Within r2SCAN+rVV10, orthorhombic KLiUTe3 (Cmcm) is found to have an atomic volume of 33 A^3/atom.

Within r2SCAN meta-GGA, hexagonal Hf4ZnGaC2 (P-6m2) is found to have an atomic volume of 16 A^3/atom.

Within r2SCAN meta-GGA, B2 ZrZn is found to have an atomic volume of 18 A^3/atom. When it is measured, the volume is 18.56 Å³/atom (diffraction).

Within r2SCAN+rVV10, cubic Rb4PbGe3Br12 (Im-3m) is found to have an atomic volume of 34 A^3/atom.

tetragonal BaAg4Zn2 (I4/mmm) was studied in r2SCAN meta-GGA, where its atomic volume equals 20 A^3/atom.

orthorhombic Ba5Sb2O10 (Cmc21) was studied in r2SCAN meta-GGA, where its atomic volume equals 17 A^3/atom.

Within r2SCAN meta-GGA, GdAu2In (Fm-3m) is found to have an atomic volume of 21 A^3/atom. Experimentally, GdAu2In (Fm-3m) has a volume of 20.89 Å³/atom (diffraction).

cubic TiNb6In (Pm-3) was studied in r2SCAN meta-GGA, where its atomic volume equals 18 A^3/atom.

orthorhombic SrLa3MgAlO8 (Amm2) was studied in r2SCAN meta-GGA, where its atomic volume equals 13 A^3/atom.

hcp elemental silver (P63/mmc) was studied in r2SCAN meta-GGA, where its atomic volume equals 17 A^3/atom. Experimentally, it has a volume of 17.81 Å³/atom (diffraction).

monoclinic PdPtSb6 (C2/m) was studied in r2SCAN+rVV10, where its atomic volume equals 26 A^3/atom.

Within r2SCAN meta-GGA, monoclinic Na3LiNp2S6 (C2/m) is found to have an atomic volume of 22 A^3/atom.

Within r2SCAN+rVV10, monoclinic K4Ba2SnP4 (Cc) is found to have an atomic volume of 32 A^3/atom.

tetragonal K2RaPtO4 (I-4m2) was studied in r2SCAN meta-GGA, where its atomic volume equals 18 A^3/atom.

Within r2SCAN meta-GGA, orthorhombic PaIrS4 (Cccm) is found to have an atomic volume of 22 A^3/atom.

Ce2PuTaN6 (P21/c) was studied in r2SCAN meta-GGA, where its atomic volume equals 14 A^3/atom.

Within r2SCAN meta-GGA, tetragonal Ca5Pt2Ga (I4/mcm) is found to have an atomic volume of 27 A^3/atom.

rhombohedral Rb2LiPdBr6 (R-3m) was studied in r2SCAN+rVV10, where its atomic volume equals 29 A^3/atom.

Ta2NbWB4 (Amm2) was studied in r2SCAN meta-GGA, where its atomic volume equals 11 A^3/atom.

Am3O3S (R-3) was studied in r2SCAN meta-GGA, where its atomic volume equals 19 A^3/atom.

Within r2SCAN meta-GGA, hexagonal Ca3PtIn3Si2 (P-62m) is found to have an atomic volume of 22 A^3/atom.

monoclinic Na2SnSe3 (P21/c) was studied in r2SCAN+rVV10, where its atomic volume equals 27 A^3/atom.

Within r2SCAN+rVV10, Cs2PaCl7 (C2/c) is found to have an atomic volume of 31 A^3/atom.

Within r2SCAN meta-GGA, EuAmO4 (R-3m) is found to have an atomic volume of 13 A^3/atom.